{"formula": "Rb₂SiBr₆", "sg": "Fm-3m, No. 225", "xc": "r2SCAN+rVV10", "density [g/cm³]": 4.13, "energy above competing phases [meV/atom]": 26, "cohesive energy [eV/atom]": 3.06}
{"formula": "RbGdPt₄", "sg": "F-43m, No. 216", "xc": "r2SCAN meta-GGA", "volume [Å³/atom]": 19.5}
{"formula": "GdCrTeO6", "sg": "P-31c", "xc": "r2SCAN+U", "density [g/cm³]": 6.35}
{"formula": "PNH₃F", "sg": "P2₁/c, No. 14", "xc": "r2SCAN+D4", "calculated least direct gap [eV]": 4.21}
{"formula": "Mg₃NiS₄", "sg": "R-3m, No. 166", "xc": "r2SCAN meta-GGA", "remark": "the magnetic order is undecided", "net magnetic moment [μB/atom]": 0.25}
{"formula": "Mn₂O₃(OH)", "sg": "Pc, No. 7", "xc": "r2SCAN+U", "volume [Å³/atom]": 8.7}
{"formula": "MgFe₂O₄", "sg": "R3m, No. 160", "xc": "r2SCAN+U", "net magnetic moment [μB/atom]": 0.71, "measured": "MgFe2O4 (alloy, Fd-3m): saturation moment per atom = 0.1668 μB (10 K, magnetometry to 90 kOe)"}
{"formula": "Cs4SnSeCl4", "sg": "P21/m", "xc": "r2SCAN+rVV10", "net magnetic moment [μB/atom]": 0.00}
{"formula": "Na2TeO4", "sg": "P2/c", "xc": "DFT (PBE)", "volume [Å³/atom]": 15.9, "measured": "Na2TeO4 (Pbcn): volume = 13.22 Å³/atom (diffraction)"}
{"formula": "NiAlF₆", "sg": "P-1, No. 2", "xc": "r2SCAN+U", "net magnetic moment [μB/atom]": 0.00}
{"formula": "Zn₂P₂Se₆", "sg": "R-3, No. 148", "case": "gap: HSE06, wavelength: 589, thickness: 500", "xc": "r2SCAN+rVV10 with independent particles and HSE06's gap, where absorption reaches 1 per μm", "remark": "by direct transitions alone, 0.51 eV above the indirect gap", "photon energy at which absorption reaches 1 per μm [eV]": 2.73}
{"formula": "LiMnP", "sg": "P4/nmm, No. 129", "xc": "HSE06 hybrid DFT", "volume [Å³/atom]": 17.0}
{"formula": "rock-salt YP", "xc": "DFT (PBE)", "bulk modulus [GPa]": 86}
{"formula": "Li₂Mn₃Te₄", "sg": "I-42m, No. 121", "xc": "HSE06 hybrid DFT", "calculated least direct gap [eV]": 2.81}
{"formula": "SCl₂", "sg": "P2₁2₁2₁, No. 19", "xc": "r2SCAN+D4", "formation energy [eV/atom]": -0.23}
{"formula": "MnSn(BO₃)₂", "sg": "R-3, No. 148", "xc": "DFT (PBE)", "density [g/cm³]": 4.64, "energy above competing phases [meV/atom]": -2, "cohesive energy [eV/atom]": 5.80, "measured": "density = 4.73 g/cm³ (tusionite, dolomite type, measured specific gravity)"}